[PBE+D3(BJ)] HfNBr in Pmmn, at 8 GPa: a-axis length = 3.487 Å, lattice constant b = 4.059 Å, c lattice constant = 7.727 Å, crystallographic density D_x = 8.271 g cm⁻³, ⟨d_NN⟩ = 2.283 Å, min. Hf–1NN distance = 2.093 Å [experiment: HfNBr (Pmmn): a = 3.561, b = 4.117, c = 8.644 Å (diffraction, on the paper's own axes)]
[r2SCAN] CsMn3P5O19 in Cm: magnetic moment = 0.32 Bohr magnetons per atom
[LDA] Bi3SbTe6 in R3m: atomic volume = 32.7 Å³/atom
[PBE] Al2GaPAs2 in Immm, P = 2 GPa: DOS within ~0.2 eV of E_F = 0.382 states/eV per atom
[PET-OMAD-S (machine-learned potential)] ZrTi3Si4 in Pmm2: formation energy per atom = -0.60 eV atom⁻¹
[PBEsol] RbNbWO6 in Imma: formation energy per atom = -2.46 eV atom⁻¹
[PET-OMAD-S (machine-learned potential)] Cd4Te3Se in P-43m, under biaxial strain of +1.5% in the (111) plane (remark: without LO-TO splitting): ω_max(Γ) = 160 cm^-1
[PBEsol] Si5GeSb8 in Pm, +2% [100] uniaxial strain: longest Sb bond length in the first coordination shell = 2.728 Å, average lateral strain = -0.542 %
[PBEsol] scandium aluminate (ScAlO3) in R3, R3-ordered, unlike-pair fraction 62% (remark: doubtful): harmonic mean of the directional hole effective masses = 1.316 mₑ
[r2SCAN] Pd4Sn2Si3 in Amm2: formation energy per atom = -0.20 eV atom⁻¹
[PBE] SnCSi2O8 in C2, -2.25% biaxial strain parallel to (001), zero out-of-plane strain: total energy per atom referenced to zero strain = 3.964 meV atom⁻¹, average of the two in-plane principal stresses (tension taken as positive) = -1.814 GPa
[PBEsol] InGaO3 II, +1.5% [0001] uniaxial strain: static dielectric constant = 12.9
[rev-vdW-DF2] GeBiSbS4 in R3m, -1% biaxial strain in the (0001) plane (remark: doubtful: the gap is so narrow that the bands may be inverted): harmonic mean of the directional hole effective masses = 0.477 mₑ
[mBJ] CdZn4SSe4 in Imm2: effective mass of electrons = 0.20 mₑ
[r2SCAN] SrPbTi2O6 in P4/mmm (remark: doubtful: it includes the strain energy of another functional's geometry): formation energy per atom = -3.03 eV atom⁻¹
[SCAN] Hg4SSe3 in P3m1, fixed Cd4SSe3 cell: calculated band gap E_g = 0.00 eV